Simulation summary

PBE0@PBE run on GaPO4 (space group I-4) finished: calculated E_g = 7.54 eV; vs measured: GaPO4 (P3121): band gap = 7.1 eV
HSE06@PBE run on Ga2AlPAs2 (space group I-4m2), (1 0 0) face, d_slab = 4.0 Å finished: calculated E_g = 2.43 eV
HSE run on rutile HfO2 (space group P42/mnm), (110) surface, 10.4 Å film finished: calculated E_g = 4.40 eV; vs measured: HfO2 (phase not stated): band gap = 6.0 eV (gate oxide)
HSE03 run on Sc3GaAlN5 (space group I4mm) finished: calculated E_g = 1.17 eV
r²SCAN run on GeSiO4 (space group P2_1/c), (0 1 0) face, d_slab = 4.4 Å finished: calculated E_g = 3.97 eV
HSE run on Zr2N2ClBr (space group R3m), ultrathin sheet, 1L nanosheet finished: calculated E_g = 2.79 eV
PBE0 run on NaSc3HgSb4 (space group P-43m) finished: calculated E_g = 1.65 eV
HSE06@PBE run on AlSb finished: calculated E_g = 1.78 eV; vs measured: band gap = 1.6 eV (sphalerite, 298 K)
LDA (VWN) run on V5B2Si (space group I4/mcm) finished: calculated E_g = 0.00 eV
GGA-PBEsol run on MoSeTe (space group R3m), ultrathin sheet, 1L nanosheet finished: calculated E_g = 1.35 eV
PBE+D3(BJ) run on BiSbTe3 (space group P2/m), ultrathin sheet, 2L finished: calculated E_g = 0.45 eV
GGA-PBEsol run on Ge2Sn (space group P-3m1) finished: calculated E_g = 0.00 eV
HSE06@PBE run on GaAs finished: calculated E_g = 1.23 eV; vs measured: band gap = 1.4 eV (cubic, 298 K)
r²SCAN run on CsGaS2-mC16 (space group C2/c), (0 0 1) face, d_slab = 5.5 Å finished: calculated E_g = 3.40 eV
HSE run on BiSbSeTe2 (space group Pm), ultrathin sheet, 2L finished: calculated E_g = 0.73 eV
GGA-PBEsol run on HfZrO4 (space group Pc), (0 1 0) face, d_slab = 15.1 Å finished: calculated E_g = 3.52 eV
HSE run on PbSnSTe (space group R3m), (11-20) surface, 4.3 Å film finished: calculated E_g = 1.77 eV
revPBE run on TiWC2 (space group R-3m), (11-20) face, d_slab = 4.5 Å finished: calculated E_g = 0.00 eV
HSE06@PBE run on CsCNS, (100) film, about 8 Å thick, with Se for the outermost S finished: calculated E_g = 4.70 eV
HSEsol run on HfTiO4 (space group C2), (1 0 0) face, d_slab = 7.3 Å finished: calculated E_g = 4.69 eV; vs measured: HfTiO4 (orthorhombic, Pbcn): optical gap = 3.42 eV (film, annealed, indirect allowed transition, XPS Hf:Ti 0.38:0.62, optical absorption)
HSE06@PBE run on ZrO2 (space group P4_2/nmc), (1 0 0) face, d_slab = 5.4 Å finished: calculated E_g = 4.51 eV; vs measured: bulk ZrO2 (tetragonal, P42/nmc): band gap = 5.8 eV
HSE06@PBE run on Ba2SnO4 (space group I4/mmm), (0 0 1) face, d_slab = 6.7 Å finished: calculated E_g = 3.60 eV
WC run on TiW4 (space group C2/m), (1 0 0) face, d_slab = 19.4 Å finished: calculated E_g = 0.00 eV
GW (G0W0@PBE) run on In2GaAlP4 (space group Pm) finished: calculated E_g = 1.72 eV; vs measured: Al0.25Ga0.25In0.5P (alloy, F-43m): band gap = 2.25 eV (disordered alloy, at direct-indirect crossover composition)
DFT-LDA run on L10 NiPt, (1 1 0) face, d_slab = 9.6 Å finished: calculated E_g = 0.00 eV; vs measured: bulk Pt0.5Ni0.5 (alloy, disordered fcc, Fm-3m): band gap = 0 eV (a metal, no gap)
HSE06@PBE run on zinc-blende SiGe (space group F-43m), (1 1 0) face, film thickness: 17.6 Å, termination: H finished: calculated E_g = 1.40 eV; vs measured: Si0.5Ge0.5 (alloy, amorphous): optical gap = 1.43 eV (film, hydrogenated a-Si,Ge:H, about 50 at.% Ge, magnetron sputtered, Tauc plot)
PW91 run on PtNiGe2 (space group Pmn2_1), (0 1 0) face, d_slab = 11.2 Å finished: calculated E_g = 0.00 eV
HSE06@PBE run on In5P4As (space group Imm2) finished: calculated E_g = 0.82 eV
HSE run on AlAs, (10-10) film, about 14 Å thick, with N for the outermost As finished: calculated E_g = 1.65 eV
BLYP run on Au, slab model of the (111) surface, thickness ~12 Å, Ni replacing the outermost Au atoms finished: calculated E_g = 0.00 eV
HSE06@PBE run on wurtzite GaP, (10-10) face, d_slab = 6.7 Å finished: calculated E_g = 2.30 eV; vs measured: GaP (P63mc): band gap = 2.19 eV (nanostructure, film, 10 K, photoluminescence excitation)
HSE06@PBE run on CdZnSe2 (space group R3m), (11-20) face, d_slab = 6.2 Å finished: calculated E_g = 2.54 eV; vs measured: bulk CdZnSe2 (alloy, F-43m): band gap = 2.1 eV (experimental value quoted from Adachi's 2009 compilation)